Calculated properties

formula & space group & functional & remark & result & observed \\
\hline
LiPt3Al5Sn & P3m1, trigonal & r2SCAN & - & calculated density 8.33 g/cm3; energy relative to the most stable decomposition products 61 meV atom⁻¹; cohesive energy 4.82 eV atom⁻¹; electronic DOS g(E_F) 0.29 per eV per atom & - \\
Mg2PN3 & Cmc21 & DD-RSH-CAM & - & calculated bandgap 6.0 eV & band gap 5.0 eV (powder, diffuse reflectance) \\
SrGeN2 & I-4m2 & r2SCAN & - & net spin moment 0.0 Bohr magnetons per atom & - \\
Ba2Mn3AsP3 & Imm2, orthorhombic & r2SCAN & - & calculated smallest direct gap 0.39 eV & - \\
Rb2Hg7 & P-3m1, trigonal & r2SCAN & - & shear modulus of elasticity 6 GPa; modulus of elasticity in tension 15 GPa & - \\
K2NaWF6 & Fm-3m, cubic & HSE06 & - & calculated bandgap 3.0 eV & - \\
ZnCN2 & R-3m & HSE06 & - & net spin moment 0.0 Bohr magnetons per atom & - \\
KY2BiS6 & Cm, monoclinic & HSE06+D3 & - & volume 26 Å^3/atom & - \\
Ba2Hf3O8 & Cmmm, orthorhombic & PBE & - & volume 15 Å^3/atom & - \\
BeNi2F9 & P1, triclinic & r2SCAN+U & the magnetic order is undecided & net spin moment 0.1 Bohr magnetons per atom & - \\
SrPrVO4 & I4mm, tetragonal & r2SCAN+U & - & calculated density 6.08 g/cm3; energy relative to the most stable decomposition products -14 meV atom⁻¹ & - \\
LiMg(SO4)F & P-1, triclinic & HSE06 & - & calculated bandgap 8.2 eV & - \\
MgNi3N & Pm-3m, cubic & r2SCAN & - & calculated density 6.61 g/cm3; energy relative to the most stable decomposition products 107 meV atom⁻¹; cohesive energy 4.29 eV atom⁻¹; electronic DOS g(E_F) 0.58 per eV per atom & - \\
Re6OsB3 & P63mc, hexagonal & r2SCAN & - & net spin moment 0.0 Bohr magnetons per atom & - \\
V2Ni3Pt3 & R-3m, rhombohedral & r2SCAN & - & calculated density 13.61 g/cm3; energy relative to the most stable decomposition products 72 meV atom⁻¹; cohesive energy 5.37 eV atom⁻¹; electronic DOS g(E_F) 1.09 per eV per atom & - \\
BiMnRuO6 & P-31c & r2SCAN & - & maximum atomic magnetic moment μ_max 2.44 Bohr magnetons; saturation magnetic polarisation J_s 0.00 T; energy of the lowest non-ferromagnetic order relative to the ferromagnetic state -92 meV per magnetic atom & - \\